Simulation summary

According to r2SCAN, orthorhombic CsZr$_{6}$Se$_{8}$ (Pmm2, No. 25) has a net magnetization of 0.0 Bohr magnetons per atom.

At the HSE06 level, trigonal GdHf$_{16}$Ta(CN$_{2}$)$_{9}$N$_{18}$ (P3, No. 143) shows a calculated energy gap of 3.5 eV.

According to r2SCAN, tetragonal Ta$_{3}$Re$_{2}$ (I4/mmm, No. 139) has a cell volume per atom of 16 Å³/atom.

At the r2SCAN level, alpha-quartz GeO$_{2}$ shows a shear elastic modulus of 27 GPa and an elastic modulus (E) of 67 GPa. As measured, GeO2 (amorphous) has a Young's modulus of 43.1 GPa. As measured, GeO2 (amorphous, vitreous) has a shear modulus of 18.1 GPa (298 K).

At the HSE06 level, CsCuZrSe2S (Cmcm) shows a calculated energy gap of 1.2 eV.

At the HSE06+D3 level, orthorhombic CdZn$_{8}$O$_{8}$(OH)F (Cmc2$_{1}$, No. 36) shows a net magnetization of 0.0 Bohr magnetons per atom.

At the HSE06 level, Cu(N2)(PF6) (P213) shows a calculated min. direct gap of 5.79 eV.

At the r2SCAN level, cubic perovskite RbPaO$_{3}$ shows a net magnetization of 0.0 Bohr magnetons per atom.

According to HSE06, hexagonal Al$_{4}$W$_{3}$N$_{8}$ (P6$_{3}$/mmc, No. 194) has a calculated min. direct gap of 0.37 eV and a bandgap calculated with spin–orbit coupling (SOC) of 0.00 eV.

At the DD-RSH-CAM level, cubic Sc$_{3}$Al$_{5}$O$_{12}$ (Ia$\bar{3}$d, No. 230) shows a calculated energy gap of 7.7 eV.

According to r²SCAN with the RPA's correction, hexagonal BaPt (P6$_{3}$/mmc, No. 194) has a RPA-corrected average energy of a set of vacancies of 1.57 eV.

At the r2SCAN level, monoclinic LiAlSi$_{2}$O$_{6}$ (C2/c, No. 15) shows an E$_{f}$ of -3.0 eV/atom. Experiment gives LiAlSi2O6 (C2/c) a formation enthalpy of -729.2 kcal/mol (α-spodumene, 298 K).

At the r2SCAN level, a (11$\bar{2}$3) slab of rhombohedral Fe$_{4}$Ni$_{5}$Al$_{10}$ (R$\bar{3}$m, No. 166) shows a surface energy γ of 2.0 J/m2.

At the r2SCAN level, trigonal Zr$_{3}$C$_{2}$As$_{2}$ (P$\bar{3}$m1, No. 164) shows a shear elastic modulus of 86 GPa and an elastic modulus (E) of 219 GPa.

At the r²SCAN+rVV10 level, CsHf8N10 (R-3m) shows a ⟨γ⟩_Wulff of 0.76 J/m2, a surface area fraction of the dominant form on the equilibrium crystal shape of 67 %, a Wulff shape flatness of 4.77, an elongation of the Wulff shape of 1, a Wadell sphericity of the Wulff polyhedron of 0.59 and a formation energy of a 5-nanometer particle of -1.694 eV/atom.

At the r2SCAN level, orthorhombic Ba$_{6}$Mg$_{2}$MnSnMo$_{2}$O$_{18}$ (Immm, No. 71) shows a cell volume per atom of 13 Å³/atom.

At the r2SCAN level, trigonal HfTa$_{2}$N$_{2}$Se$_{2}$ (P$\bar{3}$m1, No. 164) shows a calculated density of 10.98 g cm⁻³, a decomposition energy (negative if stable) of 127 meV/atom and a cohesive energy E$_{c}$ of 6.59 eV/atom.

According to r²SCAN+rVV10, SnSiI8 (P213) has a cell volume per atom of 43 Å³/atom.

At the HSE06 level, orthorhombic SeO$_{2}$ (Pbcm, No. 57) shows a calculated min. direct gap of 5.14 eV.

At the r2SCAN level, orthorhombic ZrMnAl (Imma, No. 74) shows a shear elastic modulus of 85 GPa and an elastic modulus (E) of 194 GPa.

At the HSE06, as a correction to r²SCAN+rVV10 level, a (001) slab of monoclinic LiLaBi$_{4}$O$_{12}$ (P2$_{1}$/m, No. 11) shows an ionization potential from the HSE06 hybrid functional of 9.02 eV and an EA (HSE06, most stable surface) of 6.37 eV.

According to r2SCAN, monoclinic La$_{2}$Ce$_{3}$N$_{6}$ (C2/m, No. 12) has a B$_{0}$ of 106 GPa.

At the HSE06+D3 level, rhombohedral GaTe (R3m, No. 160) shows a calculated min. direct gap of 1.33 eV and a calculated density of 5.71 g cm⁻³. In experiments on GaTe (P63/mmc), the smallest direct gap is 1.45 eV (film, optical transmission). In experiments on GaTe (monoclinic, C2/m), the density is 5.44 g/cm³.

According to MS2, an interstitial H atom (H$_{i}$) in cubic PtCuBe$_{4}$ (F$\bar{4}$3m, No. 216) has a ΔM$_{tot}$ of the cell on adding one H atom of 0.00 μB.

According to HSEsol, hexagonal SrZnOTe (P6$_{3}$mc, No. 186) has a calculated energy gap of 2.9 eV.

At the r2SCAN level, a (101) slab of orthorhombic IrGe (Pnma, No. 62) shows a work function of 5.0 eV.

According to r2SCAN, orthorhombic Al$_{3}$AsS$_{3}$ (Cmc2$_{1}$, No. 36) has a calculated energy gap of 2.8 eV.

According to r²SCAN+rVV10, cubic Li$_{3}$Cu$_{2}$Al$_{3}$Se$_{6}$I$_{2}$ (I$\bar{4}$3m, No. 217) has a calculated density of 4.23 g cm⁻³, a decomposition energy (negative if stable) of 48 meV/atom and a cohesive energy E$_{c}$ of 3.69 eV/atom.

At the r2SCAN level, cubic Pb$_{3}$Ir$_{3}$O$_{11}$ (Pn$\bar{3}$, No. 201) (non-spin-polarized) shows a cell volume per atom of 13 Å³/atom.

At the r2SCAN level, hexagonal Ni$_{4}$GeAs$_{3}$ (P6$_{3}$/mmc, No. 194) shows a calculated density of 7.91 g cm⁻³, a decomposition energy (negative if stable) of 7 meV/atom, a cohesive energy E$_{c}$ of 4.16 eV/atom and a N(E$_{F}$) of 0.45 per eV per atom.

According to r²SCAN+U+rVV10, monoclinic ThTaMoO$_{6}$ (Pc, No. 7) has a largest local moment of 1.64 μB, a saturation magnetization of 0.00 T and a FM stabilisation energy against the most favourable competing order of -18 meV per magnetic atom.

At the r2SCAN level, hexagonal Zr$_{5}$Si$_{4}$ (P6$_{3}$/mcm, No. 193) shows a cell volume per atom of 18 Å³/atom.